Computed values

[PBEsol+D3(BJ)] InN (space group F-43m): volume per atom = 15.1 Å³ per atom [expt.: InN (P63mc): volume 15.39 Å³/atom (diffraction)]
[MACE-MPA-0 (machine-learned potential)] ilmenite-type manganese metastannate (space group R-3, No. 148), -1.5% biaxial strain parallel to (0001): volume per atom = 12.4 Å³ per atom [expt.: unstrained MnSnO3 (R-3): volume 12.02 Å³/atom (diffraction)]
[rev-vdW-DF2] orthorhombic germanium monosulfide (space group Pnma, No. 62), under uniaxial strain of -1% in the [001] direction: volume per atom = 20.7 Å³ per atom [expt.: unstrained GeS (Pnma): volume 20.48 Å³/atom (diffraction)]
[MACE-MPA-0 (machine-learned potential)] CSi2N4 (space group P2_1/m, No. 11), under uniaxial strain of +2% in the [010] direction: volume per atom = 9.3 Å³ per atom
[GFN1-xTB (tight binding)] SiGe (space group Pmna): volume per atom = 23.0 Å³ per atom
[MACE-MPA-0 (machine-learned potential)] Cs2ZrBr3I3 (space group R3m, No. 160): volume per atom = 44.8 Å³ per atom
[MACE-MPA-0+D3(BJ) (machine-learned potential)] moschelite (mercurous iodide): volume per atom = 36.3 Å³ per atom [expt.: volume 34.92 Å³/atom (150 K, diffraction)]
[PBE+D3(BJ)] NbW2MoS8 (space group P3m1, No. 156), +1.6% biaxial strain parallel to (0001): volume per atom = 18.1 Å³ per atom
[DFT-r2SCAN] TaNbCN (space group Pm, No. 6), under uniaxial strain of +3% in the [100] direction: volume per atom = 13.7 Å³ per atom
[SevenNet-0 (machine-learned potential)] ordered Mg0.5Zn0.5O (space group P3m1, No. 156): volume per atom = 12.4 Å³ per atom
[GFN1-xTB (tight binding)] ordered Hf0.25Ti0.75O2 (space group Immm, No. 71): volume per atom = 9.7 Å³ per atom
[rev-vdW-DF2] ordered Hf0.5Ti0.5O2 (space group P-42_1m, No. 113), under uniaxial strain of +1% in the [100] direction: volume per atom = 11.4 Å³ per atom
[MACE-MPA-0 (machine-learned potential)] ordered CuIn0.5Ga0.5O2 (space group P-3m1, No. 164), -2.4% biaxial strain parallel to (0001): volume per atom = 12.5 Å³ per atom
[DFT (LDA)] ordered MoS0.5Se1.5 (space group P-3m1, No. 164), -1.5% biaxial strain parallel to (0001): volume per atom = 18.6 Å³ per atom
[r²SCAN+D3(BJ)] Al3B3N4As2 (space group P3m1): volume per atom = 13.0 Å³ per atom
[DFT-PBE] HfZr2GeO8 (space group I-4, No. 82): volume per atom = 11.2 Å³ per atom
[WC] ordered Ga0.25Al0.75N (space group P3m1, No. 156), under uniaxial strain of -1.6% in the [0001] direction: volume per atom = 10.7 Å³ per atom
[DFT (LDA)] Cd3ZnS4 (space group P3m1), -2.4% biaxial strain in the (0001) plane: volume per atom = 21.8 Å³ per atom
[SevenNet-0 (machine-learned potential)] Na2V3Cl8 (space group R-3m, No. 166) (remark: not the ground state): volume per atom = 24.1 Å³ per atom
[PET-OMat-S (machine-learned potential)] ZnSiSb2 (space group R3m): volume per atom = 28.7 Å³ per atom
[PET-OMat-S (machine-learned potential)] MoMnCdAl9 (space group P-6m2, No. 187): volume per atom = 16.8 Å³ per atom
[DFT-PBE] YScIn2N4 (space group C2, No. 5): volume per atom = 13.1 Å³ per atom
[DFT-r2SCAN] CsGeBrI2 (space group P4/mmm): volume per atom = 39.5 Å³ per atom
[DFT-PBE] LiCa2Mg (space group Fm-3m, No. 225): volume per atom = 31.4 Å³ per atom
[PET-MAD-S 1.6 (machine-learned potential)] rock-salt SiC (space group Fm-3m): volume per atom = 8.2 Å³ per atom [expt.: SiC (R3m): volume 10.33 Å³/atom (diffraction)]
[DFT (LDA)] CaAg2GeO4 (space group I-42m, No. 121), under uniaxial strain of +0.8% in the [100] direction: volume per atom = 14.6 Å³ per atom
[DFT-PBEsol] B1 magnesium telluride: volume per atom = 25.7 Å³ per atom [expt.: MgTe (P63mc): volume 33.00 Å³/atom (diffraction)]
[MACE-MPA-0 (machine-learned potential)] TaNbIr2 (space group P4/mmm): volume per atom = 16.2 Å³ per atom
[DFT-PBEsol] PtNi3SiGe3 (space group Pm, No. 6): volume per atom = 13.6 Å³ per atom
[DFT-PBEsol] RuPtCuAl3 (space group Pmmm, No. 47): volume per atom = 15.9 Å³ per atom
[PET-MAD-S 1.6 (machine-learned potential)] MoSiC2 (space group R3m), +1.2% biaxial strain in the (10-10) plane: volume per atom = 11.7 Å³ per atom
[DFT-r2SCAN] ordered Cd0.5Hg0.5Te (space group P3m1, No. 156): volume per atom = 35.5 Å³ per atom